| Compound | Space group | Case | experimental value | Method | Remark | Result |
|---|---|---|---|---|---|---|
| Ba₂Au₃Ge (barium gold germanide) | No. 25 | - | - | HSE06 hybrid DFT | without LO-TO splitting | highest zone-center phonon 191 cm-1 |
| stannite-type CZTSe | - | - | Cu2ZnSnSe4 (I-4): highest zone-centre phonon 236 cm⁻¹ (powder, Raman) | MACE-MPA-0 (machine-learned potential) | without LO-TO splitting | highest zone-center phonon 211 cm-1 |
| Ba-La-Pd compound BaLa₃Pd | No. 107 | - | - | HSE06 hybrid DFT | - | density of states within about 0.2 eV of the Fermi level 1.518 states/eV per atom |
| BaSrSnO₄ (barium strontium tin oxide) | No. 63 | - | - | SCAN0 | - | calculated band gap 5.61 eV |
| Cu₂LuO₂S₂Sc | No. 99 | - | - | r2SCAN meta-GGA | - | formation energy -2.15 eV/atom |
| LiZrIrSi (lithium zirconium iridium silicide) | No. 216 | - | - | HSE06 hybrid DFT | - | lowest optical phonon at the zone centre (negative if imaginary) 196.3 cm⁻¹ |
| Mg3ZnZr4Rh4 | I4mm | - | - | r²SCAN+rVV10 | - | volume 17.4 Å³/atom |
| Br₄NbOTl | No. 5 | +3.6% shear, axes [010] and [100] | - | HSE06 hybrid DFT | - | calculated smallest direct gap 2.103 eV |
| Sc3Bi2Se | Immm | - | - | HSE06 hybrid DFT | without LO-TO splitting | highest zone-center phonon 226 cm-1 |
| V7Mo | I4/mmm | - | - | r2SCAN meta-GGA | - | density 6.948 g/cm³; mean distance to the nearest neighbour 2.570 Å; lattice constant a 4.247 Å; lattice constant c 11.99 Å; mean distance from the Mo site to its 8 nearest neighbours 2.604 Å |
| Zr-In-Al compound Zr₃In₂Al | No. 123 | - | - | PET-OMat-S (machine-learned potential) | - | volume 21.2 Å³/atom |
| AlCdGaNa₂Se₈Zn₃ | No. 1 | - | - | MACE-MPA-0 (machine-learned potential) | - | bulk modulus 41 GPa |